Simulation summary

compound	symmetry	system	functional	result	lab value
orthorhombic Sn$_4$Pd	Ccce	-	r²SCAN	real part of the dielectric function at 633 nm -16; imaginary permittivity ε″ at 633 nm 37	-
orthorhombic SnAlSc$_4$N	Cmcm	-	r²SCAN	ΔH$_f$ -1.00 eV per atom	-
tetragonal Sn$_2$Al$_4$NiCa$_2$	I4/mmm	-	r²SCAN	main component V$_{zz}$ of the EFG tensor at Sn 2.18 ×10²¹ V/m²; (V$_{xx}$ − V$_{yy}$)/V$_{zz}$ at the Sn site 0.00	-
rhombohedral Cs$_2$NaC$_2$O$_6$	R$\bar{3}$m	-	r²SCAN	volume scaling exponent of the magnetic moment 0.05; hydrostatic bulk modulus 22.7 GPa	-
monoclinic K$_3$NpO$_4$(OH)$_2$·2H$_2$O	P2$_1$/c	-	HSE	calculated direct band gap 3.71 eV; calculated band gap with SOC 3.32 eV; calculated direct band gap with SOC 3.32 eV	-
orthorhombic AlAgSbS$_4$	Imma	-	HSE	calculated VBM–CBM gap 0.00 eV	-
Rb2CuCl7	I4/mmm	-	r2SCAN+rVV10 shifted to the HSE06 gap	long-wavelength refractive index 2.34; high-frequency relative permittivity 5.50; refractive index at 589 nm 2.84; optical birefringence (λ → ∞) 0.103; double refraction for 589 nm light 0.683; energy at which direct absorption first reaches 1 per micrometre 1.73 eV	-
trigonal GaBiTeO$_6$	P312	-	r²SCAN	valence-band separation E$_{v1}$ − E$_{v2}$ 1.20 eV	-
Y2FeCoAl4	Amm2	-	r²SCAN	volume scaling exponent of the magnetic moment 0.97; hydrostatic bulk modulus 87.6 GPa	-
tetragonal InTi$_8$	I4/mmm	-	r²SCAN	interband imaginary permittivity ε″ at 0.5 eV 78; interband imaginary permittivity ε″ at 0.75 eV 53; interband imaginary permittivity ε″ at 1 eV 45; interband imaginary permittivity ε″ at 1.25 eV 36; interband imaginary permittivity ε″ at 1.5 eV 31; interband imaginary permittivity ε″ at 2 eV 22	-
hexagonal CuPtSr$_2$P$_2$	P$\bar{6}$m2	-	r²SCAN	average volume per atom 21.4 A^3/atom	-
monoclinic C$_{10}$H$_{19}$NO	P2$_1$	-	r2SCAN+rVV10	elastic stiffness C46 -1.2 GPa	-
MgCoSnO4	Imma	-	r2SCAN+U	elastic stiffness C11 230 GPa; elastic stiffness C12 80.4 GPa; elastic stiffness C13 121 GPa; elastic stiffness C22 299 GPa; elastic stiffness C23 123 GPa; elastic stiffness C33 208 GPa	-
monoclinic C$_6$H$_5$N$_2$O$_6$Rb	P2$_1$/c	-	r2SCAN+rVV10	2p-projected electron count per N site in the occupied bands 1.9; normalized first moment of the occupied N 2p projected density of states about the VBM -7.92 eV; 1s-projected electron count per H site in the occupied bands 0.6; normalized first moment of the occupied H 1s projected density of states about the VBM -6.19 eV	-
triclinic TiCuPSe$_5$	P$\bar{1}$	-	r2SCAN+rVV10 shifted to the HSE06 gap	long-wavelength refractive index 3.04; high-frequency relative permittivity 9.26; refractive index at 589 nm 3.54; optical birefringence (λ → ∞) 0.323; double refraction for 589 nm light 0.535; energy at which direct absorption first reaches 1 per micrometre 0.99 eV	-
orthorhombic Pu$_2$RbF$_7$	Cmmm	-	r2SCAN+U	average net Bader charge per Rb atom 0.94 e; average net Bader charge per Pu atom 2.34 e; average net Bader charge per F atom -0.80 e	-
Ca2Pd5Sn	I4mm	-	r²SCAN	Bader volume averaged over Ca sites 11.8 Å³; Bader volume averaged over Pd sites 20.1 Å³; Bader volume averaged over Sn sites 20.4 Å³	-
Y2MnGe4O12	Cmme	-	r2SCAN+U	Bader volume averaged over Y sites 12.3 Å³; Bader volume averaged over Mn sites 10.9 Å³; Bader volume averaged over Ge sites 7.6 Å³; Bader volume averaged over O sites 14.9 Å³	-
tetragonal Ga$_4$V$_2$Er	I4/mmm	-	r²SCAN	Bader volume averaged over Er sites 15.6 Å³; Bader volume averaged over V sites 12.6 Å³; Bader volume averaged over Ga sites 18.4 Å³	-
monoclinic ScTl$_3$Sb$_2$Te$_6$	C2/m	Mössbauer signal from 121Sb nuclei	r2SCAN+rVV10	Sb isomer shift relative to InSb -6.56 mm/s; signed quadrupole coupling constant (QCC) of Sb 0.86 mm/s; main component V$_{zz}$ of the EFG tensor at Sb -1.96 ×10²¹ V/m²; (V$_{xx}$ − V$_{yy}$)/V$_{zz}$ at the Sb site 0.05	-
monoclinic AuCu$_2$F$_6$	C2/c	-	r²SCAN	first-neighbor distance r(Cu–F) 1.86 Å; first-neighbor distance r(Au–F) 2.09 Å	-
hexagonal ordered Ba$_{0.25}$Ca$_{0.75}$Te	P6$_3$/mmc	-	r2SCAN+rVV10	main component V$_{zz}$ of the EFG tensor at Ba -7.88 ×10²¹ V/m²; (V$_{xx}$ − V$_{yy}$)/V$_{zz}$ at the Ba site 0.00; Ba quadrupolar coupling constant C$_Q$ (absolute value) 44.9 MHz; position of the highest-frequency peak in the barium NQR spectrum 22.5 MHz	-
orthorhombic NaO$_2$	Pbca	-	r²SCAN	average volume per atom 12.7 A^3/atom	NaO2 (Pnnm): volume = 13.53 Å³/atom (diffraction)
C16H16BLiO20	I-4	-	r2SCAN+rVV10	CBM effective mass 43.00 mₑ	-